Computed values

MACE-MPA-0 (machine-learned potential) predicts that Au2NiSi in I4/mmm has a lowest optical phonon frequency at Γ (imaginary shown as negative) of -116.2 cm-1.

PBEsol gives Sr2RuHgO6 in C2/m a cell volume per atom of 14 Å³ per atom.

TM predicts that Al4BSb5 in R3m has a D(E) averaged from about 0.2 eV below to about 0.2 eV above E_F of 0.035 states/eV per atom.

r2SCAN+D4 gives AuCs3O in P63/mmc an E_f of -0.8 eV/atom.

optB86b-vdW gives IBr in Cmcm (remark: doubtful: it relaxed to a cell whose proportions differ from the given one's by over 8%) a cell volume per atom of 36 Å³ per atom.

DD-RSH-CAM predicts that Cd2BaCs2O4 in C2/m has a calculated lowest direct bandgap of 4.217 eV.

r2SCAN+SOC predicts that SrAu2AgGe in Imm2 has a cell volume per atom of 22 Å³ per atom.

HSE06 predicts that ordered Mg0.5Hg0.5Te in P-4m2 (+1% equibiaxial strain in (001)) has a cell volume per atom of 35 Å³ per atom.

LDA gives PbCaTe2 in R-3m a Debye temperature from elastic constants of 206.8 K.

When unstrained AlSb (F-43m) is measured, the highest zone-centre phonon is 319 cm⁻¹ (infrared reststrahlen reflectivity). r2SCAN gives AlSb in F-43m (-2.4% biaxial strain in the (001) plane) (remark: without LO-TO splitting) a top zone-centre optical mode of 328 cm-1.

r2SCAN gives Hf3V2In in Cmmm a lowest optical phonon frequency at Γ (imaginary shown as negative) of 42.58 cm-1.

PET-OMat-S+D3(BJ) (machine-learned potential) predicts that AgHS in Aem2 (remark: doubtful: it relaxed to a cell whose proportions differ from the given one's by over 8%) has an E_f of -0.1 eV/atom.

AK13 gives ZnSiGeO5 in C2/c a m_e* of 0.42 m₀.

In experiments on unstrained C (diamond, Fd-3m), the highest zone-centre phonon is 1332 cm⁻¹ (single crystal, T2g, Raman). PBEsol gives cubic diamond (C) (+2.4% equibiaxial strain in (110)) (remark: without LO-TO splitting) a top zone-centre optical mode of 1290 cm-1.

PBEsol+D3(BJ)-ATM gives SnCdF6 in Fm-3m a lowest optical phonon frequency at Γ (imaginary shown as negative) of -55.41 cm-1, an ε_∞ (isotropic average) of 2.145, a n_∞ (orientational average) of 1.465 and an optical birefringence (extraordinary minus ordinary) of 0.000.

r2SCAN+rVV10 gives ZrTaSe3Te in P3m1 (at 4 GPa) a cell volume per atom of 23 Å³ per atom.

WC predicts that Au2V5Zr in P-4m2 has a D(E) averaged from about 0.4 eV below to about 0.4 eV above E_F of 1.317 states/eV per atom.

PET-OMat-S (machine-learned potential) predicts that MnPd3 in Pm-3m (on the lattice of MnNi3) has a lowest optical phonon frequency at Γ (imaginary shown as negative) of 228.8 cm-1.

PET-OMat-S+D3(BJ) (machine-learned potential) gives Ba2SeH2 in I4/mmm (+1% biaxial strain in the (100) plane, other dimensions held) (remark: without LO-TO splitting) a top zone-centre optical mode of 827 cm-1.

r2SCAN predicts that PtRuP in F-43m has a D(E) averaged from about 0.2 eV below to about 0.2 eV above E_F of 0.325 states/eV per atom, a mean carrier speed at the Fermi energy of 8.929 10⁵ m/s, a shear modulus (VRH average) of 95.46 GPa, a Hill Young's modulus E_H of 254.6 GPa, a C11 of 523.9 GPa and a C12 of 120.2 GPa.

PBEsol gives SnCaK2O4 in P2/m a compression modulus of 84 GPa.

HSE12s predicts that Al2Ga5As4Sb3 in R3m has a calculated lowest direct bandgap of 0.348 eV.

r2SCAN predicts that AlMoTi4 in P4/mmm has a c-axis resistivity–mean free path product of 38.57 10⁻¹⁶ Ω m².

PBE0 gives CdK2Cl2Br2 in I4/mmm (cell parameters taken from Rb2CdCl2Br2) (remark: without LO-TO splitting) a top zone-centre optical mode of 221 cm-1.